Simulation summary

MoSiC₂ (#186) was studied in DFT (PBE), where its ΔEf equals 0.27 eV/atom.
Within PET-OMat-S (machine-learned potential), a 2D form of Fe₂PCl (#99) (1 layer) (remark: doubtful: it includes the strain energy of another functional's geometry) is found to have a ΔEf of -0.18 eV/atom.
Within r2SCAN meta-GGA, alpha-cristobalite silica (#92) is found to have a ΔEf of -3.05 eV/atom. In experiments on it, the formation enthalpy is -3.138 eV/atom (298 K).
AuTe₂I (#51) was studied in rVV10 (remark: doubtful: it includes the strain energy of another functional's geometry), where its ΔEf equals -0.17 eV/atom.
Sn3SiO8 (C2) was studied in LAK (remark: doubtful: it includes the strain energy of another functional's geometry), where its ΔEf equals -1.92 eV/atom.
Within RPBE, B11 AgTi (remark: doubtful: it includes the strain energy of another functional's geometry) is found to have a ΔEf of -0.01 eV/atom. As measured, AgTi (P4/nmm) has a formation enthalpy of -3.199 kJ/mol (powder, direct synthesis calorimetry).
Within SevenNet-0 (machine-learned potential), Ba2Pd4Bi3As (I4mm) (remark: doubtful: it relaxed to a cell whose proportions differ from the given one's by over 8%) is found to have a ΔEf of -0.64 eV/atom.
A 2D form of SnTiSSe₃ (#8) (1 layer) was studied in PET-OMat-S (machine-learned potential) (remark: doubtful: it includes the strain energy of another functional's geometry), where its ΔEf equals -0.70 eV/atom.
Within DFT (PBE), Pt₃Mg₂O₈ (#166) (remark: doubtful: it includes the strain energy of another functional's geometry) is found to have a ΔEf of -1.17 eV/atom.
Pt3PdGeSi3 (Pm) was studied in LAK (remark: doubtful: it includes the strain energy of another functional's geometry), where its ΔEf equals -0.50 eV/atom.
Within DFT (PBEsol), MgTa2O6 (P42/mnm) is found to have a ΔEf of -2.96 eV/atom.
Ga₃As₂Sb (#119) was studied in DFT (PBEsol), where its ΔEf equals -0.22 eV/atom.
A 2D form of ordered Sb₂Se₀.₅S₂.₅ (#8) (1 layer) was studied in PET-OMAD-S+D3(BJ) (machine-learned potential), where its ΔEf equals -0.26 eV/atom.
BAlAsSb (#8) was studied in DFT (PBEsol), where its ΔEf equals 0.20 eV/atom.
BiSbSTe₂ (#8) was studied in PET-OMAD-S (machine-learned potential), where its ΔEf equals -0.21 eV/atom.
Within DFT (PBE), TiZrHf₄N₄ (#6) is found to have a ΔEf of -1.57 eV/atom.
NbTaHfC₃ (#107) was studied in r2SCAN meta-GGA, where its ΔEf equals -0.87 eV/atom.
GaAl₃TeSeS₂ (#1) was studied in DFT-LDA, where its ΔEf equals -0.64 eV/atom.
A 2D form of SrSbSe₃ (#148) (1 layer) was studied in PBE+D3(BJ), where its ΔEf equals -0.70 eV/atom.
ordered Cd₀.₅Zn₀.₅S (#156) was studied in PET-OMAD-S (machine-learned potential), where its ΔEf equals -0.70 eV/atom.
AlGaLi₂O₄ (#12) was studied in DFT-LDA (remark: doubtful: it includes the strain energy of another functional's geometry), where its ΔEf equals -2.72 eV/atom.
Within r2SCAN meta-GGA, GaBAl10N12 (P1) (remark: doubtful: it includes the strain energy of another functional's geometry) is found to have a ΔEf of -1.50 eV/atom.
Within PBE+D3, BiSbTe₃ (#160) is found to have a ΔEf of -0.18 eV/atom.
TiHfLa₂O₇ (#74) was studied in DFT (PBE) (remark: doubtful: it includes the strain energy of another functional's geometry), where its ΔEf equals -3.38 eV/atom.